Formula  Space group  System  Functional  Remark  E_vac − E_CBM [eV]  experiment
AlGaSb2 (11-20)  P3m1, trigonal  11.0 Å thick film  GGA-PBE  -  3.89  -
SrCd2As2  P-3m1  (10-11) surface, 3.4 Å film  GGA-PBE  -  3.09  -
wurtzite magnesium telluride (11-20)  -  6.8 Å thick film  r²SCAN  -  2.85  -
GeNa2O4Zn (010)  C2221, orthorhombic  7.7 Å thick film  HSE06@PBE  -  2.28  -
AlN3Sc2 (001)  C2/m, monoclinic  17.7 Å thick film  LAK  -  2.58  -
MoSeTe  P-3m1, trigonal  freestanding sheet, N = 3 layers  HSE06@PBE  doubtful  4.10  -
BiSbTe3  -  freestanding sheet  GGA-PBE  -  4.43  -
zirconium nitride chloride (ZrNCl)  -  Br_Cl in a sheet, on 1 of 8 sublattice sites  HSE06@PBE  doubtful  3.92  -
orthorhombic magnesium silicon nitride (010)  Pna21, orthorhombic  16.2 Å thick film  LAK  -  2.11  -
monoclinic InSe  C2/m  sheet, 4 layers  r²SCAN  -  3.99  InSe (layered, R3m): electron affinity 4.45 eV (few layers)
lanthanum yttrium oxide (LaYO3)  P21/m, monoclinic  (010) face, 5.6 Å thick film  WC  -  0.61  -
2H-tin(IV) sulfide  P-3m1, trigonal  freestanding sheet, N = 3 layers  r2SCAN+D3(BJ)  -  5.19  SnS2 (P-3m1): electron affinity 4.24 eV